First-principles data

Task: estimate the DFT-PBEsol result for trigonal Si₃CGe₂ (P3m1, trigonal) (-1.5% (0001) biaxial strain).
Answer: out-of-plane strain ε_⊥ for the (0001) orientation 0.694 %

Q: What does HSEsol give for tetragonal VZnNd₂O₆ (P4/mmm, tetragonal)?
A: The maximum site-projected spin moment is 2.851 μ_B.

Task: estimate the SevenNet-0 (machine-learned potential) result for tetragonal AgLi₂F₆ (P-42₁m, tetragonal).
Answer: atomic volume 12 Å³/atom

Task: estimate the PET-MAD-S 1.6 (machine-learned potential) result for triclinic Al₂GaInSb₄ (P1, triclinic) (ordered Cm structure with 54% unlike-atom pairs).
Answer: relative energy vs. the Cm ordering with 46% heteroatomic pairs 2.030 meV/atom

Q: What does DFT-PBE give for orthorhombic Ti₂LaKO₆ (Amm2, orthorhombic)?
A: The atomic volume is 12 Å³/atom.

Task: estimate the DFT (r2SCAN) result for orthorhombic MoWN₂ (Imm2, orthorhombic) (-1% uniaxial strain parallel to [100]).
Answer: energy difference ΔE with respect to the unstrained lattice 1.887 meV/atom and uniaxial normal stress (compression negative) -5.155 GPa

Q: What does DFT-PBE give for hexagonal Cu₆PtRh (P-6m2, hexagonal) (-2% (10-10) biaxial strain)?
A: The atomic volume is 13 Å³/atom.

In the lab, GaAs (F-43m) shows a shear modulus of 46.6 GPa and a Young's modulus of 119 GPa (single crystal).
Q: What does DFT (LDA) give for wurtzite GaAs (P6₃mc, hexagonal)?
A: The Voigt–Reuss–Hill shear modulus is 43.75 GPa, the modulus of elasticity (Hill average) is 110.1 GPa, the elastic stiffness c11 is 140.6 GPa, the elastic stiffness c12 is 50.91 GPa and the elastic stiffness c13 is 34.44 GPa.

Task: estimate the PET-OMat-S (machine-learned potential) result for tetragonal TiHfPb₂O₆ (I4/m, tetragonal) (-0.75% (001) biaxial strain).
Answer: atomic volume 13 Å³/atom

Task: estimate the DFT-PBEsol result for orthorhombic Cu₃Ir (Cmmm, orthorhombic).
Answer: atomic volume 12 Å³/atom

Task: estimate the PET-MAD-S 1.6 (machine-learned potential) result for monoclinic NbTa₅N₃ (Cm, monoclinic) (+2% (001) biaxial strain).
Answer: atomic volume 14 Å³/atom

Q: What does PBE+D3(BJ) give for trigonal Zr₄S₅Se₃ (P3m1, trigonal)?
A: The formation energy from the elements is -1.6 eV per atom.

Q: What does DFT-PBEsol give for Co5Ni2SiGe3 (P-6m2)?
A: The atomic volume is 12 Å³/atom.

When unstrained Sr2SnO4 (K2NiF4 type, I4/mmm) is measured, a = 4.052, c = 12.58 Å.
Task: estimate the DFT (r2SCAN) result for Ruddlesden-Popper Sr2SnO4 (I4/mmm) (+1.6% biaxial strain in the (110) plane).
Answer: cell parameter a 4.071 Å, unit-cell edge length c 12.86 Å, mass density 5.580 g/cm³, mean nearest-neighbour distance 2.171 Å, shortest bond length from Sn to its first coordination sphere 2.036 Å and maximum distance from Sn to its first-shell neighbors 2.086 Å

Experimentally, ZnTe (F-43m) has an electron mass of 0.124 m_e.
Task: estimate the DFT-PBEsol result for zinc-blende ZnTe.
Answer: electron effective mass 0.09 m_0

Task: estimate the PBE0@PBE result for monoclinic Ge₄SSe₂Te (Pm, monoclinic).
Answer: calculated minimum direct energy gap 1.773 eV

Q: What does SevenNet-0 (machine-learned potential) give for hexagonal BeNaCsF₄ (P6₃, hexagonal)?
A: The atomic volume is 19 Å³/atom.

Task: estimate the DFT (LDA) result for tetragonal CuBaSeF (P4/nmm, tetragonal) (remark: doubtful).
Answer: ε_s 13

Measurements on RuSc (Pm-3m) find a density of 7.4 g/cm³ (B2) and a = 3.203 Å (CsCl type).
Q: What does DFT-PBEsol give for B2 RuSc (Pm-3m, cubic)?
A: The mass density is 7.620 g/cm³, the mean nearest-neighbour distance is 2.744 Å, the cell parameter a is 3.169 Å and the mean distance between the ruthenium site and the 8 closest atoms is 2.744 Å.

Q: What does DFT-PBE give for orthorhombic Ta₂S₅ (Cmmm, orthorhombic)?
A: The lowest zone-center optical phonon frequency (negative if imaginary) is -98.93 cm^-1.

Task: estimate the DFT-PBE result for TlInSSe (P4/mmm) (+2.4% biaxial strain in the (100) plane).
Answer: atomic volume 26 Å³/atom

Task: estimate the SevenNet-l3i5+D3(BJ) (machine-learned potential) result for Au2ZnGeS4 (I-42m) (at 3 GPa).
Answer: atomic volume 21 Å³/atom

Experiment gives unstrained LaSb (Fm-3m) a volume of 34.17 Å³/atom (diffraction).
Task: estimate the DFT-PBEsol result for B1 LaSb (+1.5% (001) biaxial strain).
Answer: atomic volume 35 Å³/atom

Q: What does WC give for tetragonal SnSb (P4/mmm, tetragonal) (+0.75% uniaxial strain parallel to [110]) (remark: doubtful)?
A: The avg. Fermi velocity v_F is 11.71 10⁵ m/s.

Task: estimate the DFT-PBEsol result for cubic Al₂CoTi (Fm-3m, cubic) (at 4.5 GPa).
Answer: DOS near E_F (about ±0.2 eV) 1.000 states/eV per atom, avg. Fermi velocity v_F 1.872 10⁵ m/s and DOS spin polarization near E_F 77.70 %

Task: estimate the rev-vdW-DF2 result for a two-dimensional crystal of MoWSe₃Te (remark: doubtful).
Answer: ionization energy 5.5 eV

Q: What does optB88-vdW give for WTi2 (I4/mmm) (+1.5% biaxial strain in the (001) plane, other dimensions held)?
A: The DOS near E_F (about ±0.2 eV) is 1.735 states/eV per atom and the avg. Fermi velocity v_F is 2.616 10⁵ m/s.

Measurements on unstrained Te (P3121) find a volume of 33.94 Å³/atom (diffraction).
Q: What does PBE+D3(BJ) give for trigonal Te (P3221) (-0.75% biaxial strain in the (0001) plane)?
A: The atomic volume is 32 Å³/atom.

Task: estimate the PBE0@PBE result for monoclinic AlGaS₃ (Cc, monoclinic) (-1.5% (001) biaxial strain).
Answer: calculated minimum direct energy gap 4.120 eV

Task: estimate the TPSS result for Zn3Sb2 (Pn-3m) (remark: doubtful).
Answer: DOS near E_F (about ±0.2 eV) 0.289 states/eV per atom

Task: estimate the DFT-PBEsol result for hexagonal TaScSbP (P-6m2, hexagonal) (-1.2% uniaxial strain parallel to [0001]).
Answer: mean strain normal to the load axis 0.481 %

Task: estimate the GW (G0W0 from PBE) result for In2PAs (P-4m2).
Answer: calculated minimum direct energy gap 0.783 eV